First-principles data

At the GGA-PBE level, orthorhombic lead aluminate (Ama2, #40) (remark: doubtful: it includes the strain energy of another functional's geometry) shows a ΔEf of -2.52 eV/atom.
At the PET-OMAD-S (machine-learned potential) level, trigonal Te2MoO9 (P-3m1, #164) (at 9 GPa) shows a mean atomic volume of 13.7 Å³ per atom.
According to DFT-LDA, a two-dimensional (2D) nanosheet of TaInPCl (+3% biaxial strain in its plane) has an energy difference ΔE with respect to the unstrained lattice of 18.05 meV/atom and an avg. in-plane σ2D (tension > 0) of 4.337 N/m.
At the WC level, cubic HfZr2Ga (Fm-3m, #225) shows a near-Fermi-level density of states (DOS, window half-width ≈ 0.2 eV) of 1.294 states/eV per atom and a Fermi-surface average of vF of 2.622 10⁵ m/s.
At the LAK level, trigonal RuNi2Ge6 (P-3m1, #164) shows a ΔEf of -0.02 eV/atom.
According to GGA-PBE, Co2Pt2PdNi (C2/m) (at 6 GPa) has a near-Fermi-level density of states (DOS, window half-width ≈ 0.2 eV) of 1.057 states/eV per atom, a DOS spin polarization near EF of -57.80 % and a highest spin magnetic moment among all atomic sites of 1.900 μ_B.
At the LDA+U level, orthorhombic GeTiO4 (Cmmm, #65) shows a mean atomic volume of 9.9 Å³ per atom.
According to HSE, stannite-type copper cadmium tin selenide has a calculated lowest direct band-gap energy E_dir of 0.587 eV. Measurements on Cu2CdSnSe4 (I-42m) find a band gap of 0.89 eV.
According to HSE, trigonal Sc2Ge2Se5 (P-3m1, #164) has a calculated lowest direct band-gap energy E_dir of 1.197 eV.
According to HSE06@PBE, orthorhombic BaSrZr2O6 (Amm2, #38) has a calculated electronic band gap of 5.14 eV.
According to HSEsol, Cs2PdF6 (Fm-3m) has a calculated lowest direct band-gap energy E_dir of 4.578 eV.
According to GGA-PBE, B32 LiIn has a theoretical density of 4.980 g/cm^3, an average nearest-neighbor distance of 2.976 Å, a lattice parameter a of 6.874 Å and a ⟨dNN⟩ (In site, 8-fold coordination) of 2.976 Å. Experiment gives it a density of 5.158 g/cm³ (single crystal, 293 K) and a = 6.793 Å (NaTl type, 300 K).
According to r2SCAN+rVV10, rhombohedral rhenium hexachloride (R-3, #148) (-3% uniaxial strain along [0001]) has a net magnetic moment μ of 0.14 μ_B/atom.
At the r²SCAN level, InGaP2 (P3m1) (+2% uniaxial strain along [0001]) shows an energy difference ΔE with respect to the unstrained lattice of 4.354 meV/atom and a uniaxial tensile stress (negative in compression) of 3.030 GPa.
At the GGA-PBE level, hexagonal TiFe6Ge6 (P6/mmm, #191) shows a net magnetic moment μ of 0.86 μ_B/atom.
At the PBE+D3 level, NaCl-type silver(I) iodide shows a G_Hill of 12.02 GPa, an E_Hill of 32.72 GPa, a C11 of 61.45 GPa, a C12 of 28.37 GPa and a C44 of 9.68 GPa. When AgI (β, P63mc) is measured, the shear modulus is 4.4 GPa and the Young's modulus is 12 GPa.
At the DFT-LDA level, Ga (Cmce) (at 8 GPa) shows a near-Fermi-level density of states (DOS, window half-width ≈ 0.2 eV) of 0.164 states/eV per atom and a Fermi-surface average of vF of 8.746 10⁵ m/s.
At the GGA-PBE level, rhombohedral Zn4SnSe4Te (R3m, #160) shows a mean atomic volume of 30.7 Å³ per atom.
According to GGA-PBEsol, cubic Rb2SeBr6 (Fm-3m, #225) (on the lattice of K2SeBr6) has a G_Hill of 8.56 GPa, an E_Hill of 22.07 GPa, a C11 of 25.19 GPa, a C12 of 13.54 GPa and a C44 of 11.08 GPa.
According to rSCAN, orthorhombic IrWO5 (Amm2, #38) (+0.8% biaxial strain in the (001) plane) has a near-Fermi-level density of states (DOS, window half-width ≈ 0.2 eV) of 0.249 states/eV per atom, an energy difference ΔE with respect to the unstrained lattice of 3.058 meV/atom and an avg. in-plane stress (+ = tension) of 4.864 GPa.
At the GGA-PBE level, CrTlIn2 (P42/mnm) shows a ΔEf of 0.21 eV/atom.
At the GGA-PBEsol level, Hf2ZrSiO8 (I-4m2) (+1.5% biaxial strain in the (001) plane, other dimensions held) (remark: doubtful) shows a hole effective mass mh* harmonically averaged over directions of 4.004 mₑ.
At the r²SCAN level, monoclinic NbCl2Br2 (Cm, #8) (at 1.5 GPa) shows a calculated lowest direct band-gap energy E_dir of 1.106 eV.
At the rVV10 level, hexagonal B2NP (P-6m2, #187) shows a C44 of 7.18 GPa and a Hill-averaged Poisson ratio of 0.305.